Calculated properties

monoclinic O$_{4}$ScV (space group C2/c), Ge atom occupying a vanadium lattice site ($\mathrm{Ge_{V}}$), 1 in 4
functional: mBEEF
theoretical widest gap near the Fermi level: 2.499 eV
theoretical gap between filled and empty levels: 0.000 eV
experimental value: undoped O4ScV (I41/amd): optical gap = 3.49 eV (77 K, lowest band of the luminescence excitation spectrum)

tetragonal AlRu$_{3}$Ta$_{2}$ (space group P4/mmm), (110) surface plane, 8.8 Å film
functional: r2SCAN
remark: doubtful
density of states within about 0.2 eV of the Fermi level: 0.449 states/eV per atom

Hg3Zn2Te5 (space group F222), As substituting for Te (site 2 of 3), 1 in 15
functional: HSE06
remark: doubtful: it includes the strain energy of another functional's geometry
substitution energy: 1.3 eV

Ta2Ru5Rh (space group Amm2)
functional: MACE-MPA-0 (machine-learned potential)
formation energy: -0.3 eV per atom

tetragonal CdO (space group I4/mcm), N atom occupying an O lattice site (NO), 1 in 16
functional: r2SCAN
lattice constant a: 7.661 Å
lattice constant c: 4.681 Å
mean distance from the doped site to its 5 nearest neighbours: 2.254 Å
change in volume per atom: -0.026 %

tetragonal AuGa$_{3}$Sc$_{4}$ (space group P4/mmm), (110) surface plane, 4.7 Å film
functional: r2SCAN
surface energy: 1.3 J/m²

CuPN2 (space group I-42d), Mo substituting for P, 10% Mo
functional: HLE17
remark: doubtful: differences from other cells or methods may come from unequal k-meshes, smearings or other settings
largest spin moment on one atom: 0.977 μB

orthorhombic Br$_{2}$Hg$_{5}$O$_{4}$ (space group Ibam), Al atom occupying a Hg lattice site (AlHg) (site 1 of 3), 1 in 20
functional: r2SCAN
remark: doubtful: two programs disagree under PBEsol
substitution energy: -5.6 eV

MgTe (space group P42/mnm), (100) surface, 15.5 Å film
functional: PBEsol
ionization energy: 6.1 eV

Zn2GaPN4 (space group I-4), (100) surface, 6.7 Å film
functional: LDA
remark: doubtful: the cell's symmetry or starting geometry may have kept it from a lower structure
ionization energy: 6.4 eV

BaGa3Al (space group I4mm), (100) surface, 9.1 Å film
functional: rev-vdW-DF2
remark: doubtful: it includes the strain energy of another functional's geometry
surface energy: 0.8 J/m²

tetragonal Ir$_{5}$Nb$_{4}$V (space group P4/mmm), (110) surface plane, 8.0 Å film
functional: r²SCAN+SOC
remark: doubtful: it includes the strain energy of another functional's geometry
surface energy: 3.0 J/m²

hexagonal Al$_{5}$NiSc$_{3}$ (space group P$\bar{6}$2m), (10$\bar{1}$0) surface plane, 5.8 Å film
functional: SevenNet-l3i5 (machine-learned potential)
surface energy: 1.3 J/m²

HCdOF (space group Pmn21), (010) surface, 11.0 Å film
functional: HSE12s
theoretical smallest direct gap: 4.285 eV

trigonal Al$_{6}$CoSi$_{2}$ (space group P31m)
functional: r2SCAN
lattice constant a: 6.555 Å
lattice constant c: 3.650 Å

cubic MgRh$_{4}$Sr (space group F$\bar{4}$3m), neutral O interstitial ($\mathrm{O_{i}}$), 24-atom cell, from the pure elements
functional: HSE06
remark: doubtful: it includes the strain energy of another functional's geometry
formation energy: -1.7 eV

tetragonal CuSi$_{3}$Sr (space group I4mm), neutral vacancy on the Sr sublattice (VSr), 25-atom cell
functional: mBEEF
density of states within about 0.4 eV of the Fermi level: 0.269 states/eV per atom

Ba3Cr2O8 (space group R-3m), Sr substituting for Ba (6-fold site), 1 in 6
functional: r2SCAN
substitution energy: 0.0 eV

tetragonal Co$_{2}$Si$_{2}$Zr (space group I4/mmm), Ge atom occupying a Si lattice site (GeSi), 1 in 10
functional: LDA
remark: doubtful: it includes the strain energy of another functional's geometry
substitution energy: 0.9 eV

tetragonal BaO$_{3}$Zr (space group I4/mcm), Ca atom occupying a Zr lattice site (CaZr), 8.33% Ca
functional: HSE12s
theoretical widest gap near the Fermi level: 4.634 eV
theoretical gap between filled and empty levels: 0.157 eV
net spin moment of the cell: 2 μB
largest spin moment on one atom: 0.496 μB
experimental value: undoped BaO3Zr (cubic perovskite, Pm-3m): band gap = 5.3 eV

hcp Ru (space group P63/mmc), Ag substituting for Ru, 6.25% Ag
functional: r²SCAN+SOC
density of states within about 0.4 eV of the Fermi level: 0.905 states/eV per atom

orthorhombic N$_{3}$Nb$_{2}$Ta (space group Imm2), neutral vacancy on the Ta sublattice (VTa), 24-atom cell, from the pure elements
functional: r²SCAN-L
remark: doubtful: it includes the strain energy of another functional's geometry
formation energy: 3.7 eV

tetragonal Cu$_{2}$MgRh (space group P4/mmm), neutral vacancy on the Mg sublattice (VMg), 32-atom cell
functional: r2SCAN
density of states within about 0.4 eV of the Fermi level: 0.566 states/eV per atom

WMoSeTe3 (space group Pmn21), sheet, 2 layers
functional: MVS
remark: doubtful
ionization energy: 5.4 eV